formula & symmetry & theory & remark & formation energy [eV/atom] & measured \\
\hline
Mg$_{2}$TiMnO$_{6}$ & P4/mmm & PBE & not the ground state & -2.1 & - \\
Ir2PtNiSi4 & Pm & SCAN & doubtful: it includes the strain energy of another functional's geometry & -0.7 & - \\
ZrTiSn$_{2}$S$_{8}$ & P2/m & PBE+D3(BJ) & - & -1.0 & - \\
HgZnS$_{2}$ & P6$_{3}$mc & PBE & - & -0.5 & - \\
Ti2V2CN & C2/m & LDA & doubtful: it includes the strain energy of another functional's geometry & -1.0 & - \\
PtNi$_{5}$Ge$_{2}$Si$_{4}$ & Pm & MACE-MPA-0 (machine-learned potential) & - & -0.4 & - \\
MoVSe$_{4}$ & Cmmm & SevenNet-l3i5 (machine-learned potential) & doubtful: it relaxed to a cell whose proportions differ from the given one's by over 8% & -0.3 & - \\
LiFeP & P4/nmm & PBE & - & -0.7 & - \\
Sc$_{10}$Ge$_{3}$Si$_{3}$ & P$\bar{6}$2m & rev-vdW-DF2 & doubtful: it includes the strain energy of another functional's geometry & -0.8 & - \\
Fe$_{3}$Mn$_{4}$Pt & I4/mmm & r2SCAN & doubtful: it includes the strain energy of another functional's geometry & 0.5 & - \\
HgCd2S2Se & P3m1 & PBE+D3(BJ) & doubtful: it includes the strain energy of another functional's geometry & -0.5 & - \\
NbMo & I41/amd & MACE-MPA-0 (machine-learned potential) & - & -0.1 & - \\
Mg7Li & P-6m2 & vdW-DF-cx & - & 0.0 & - \\
ScAlAs$_{2}$ & R3m & PET-OMat-S (machine-learned potential) & - & -0.6 & - \\
Re$_{2}$S$_{3}$Te & P3m1 & LDA & doubtful: it includes the strain energy of another functional's geometry & -0.3 & - \\
Si$_{3}$CGe$_{2}$ & P3m1 & PET-OMat-S (machine-learned potential) & - & 0.3 & - \\
LiGaO$_{2}$ & P4$_{1}$2$_{1}$2 & LDA & doubtful: it includes the strain energy of another functional's geometry & -2.2 & - \\
In2PCl & R3m & PET-OMAD-S+D3(BJ) (machine-learned potential) & - & -0.2 & - \\
Fe3PtNi3 & R3m & LDA & doubtful: it includes the strain energy of another functional's geometry & 0.1 & - \\
PbCdS$_{2}$ & P4/mmm & PBEsol & - & -0.5 & - \\
Ge3Si3N8 & P-6 & PET-OMAD-S (machine-learned potential) & - & -0.7 & - \\
CoPdNiSi6 & Imm2 & WC & doubtful: it includes the strain energy of another functional's geometry & -0.4 & - \\
NiAs-type PtSn & P63/mmc & r2SCAN & - & -0.6 & formation enthalpy = -117.2 kJ/mol (298 K, direct calorimetry) \\
W$_{2}$MoGeSi$_{5}$ & Cm & PET-OMAD-S (machine-learned potential) & - & -0.4 & - \\
LiNb2O5 & Pnma & PBEsol & - & -2.6 & - \\
RuCo & Pm-3m & vdW-DF & doubtful: it includes the strain energy of another functional's geometry & 0.4 & - \\
PdAu & I4/mmm & SCAN & doubtful: it includes the strain energy of another functional's geometry & -0.1 & - \\
WMoSe4 & P-3m1 & r²SCAN+rVV10 & doubtful: it includes the strain energy of another functional's geometry & -0.7 & - \\
epsilon-TiH2 & I4/mmm & PBEsol & - & -0.6 & formation enthalpy = -144.3 kJ/mol (298.15 K) \\
RuCoPdSi6 & I4mm & MACE-MPA-0 (machine-learned potential) & - & -0.3 & - \\
In4TeSeS2 & P3m1 & PBE+D3(BJ) & - & -0.4 & - \\
LaVSe$_{4}$ & P2/m & PBE+D3(BJ) & - & -0.9 & - \\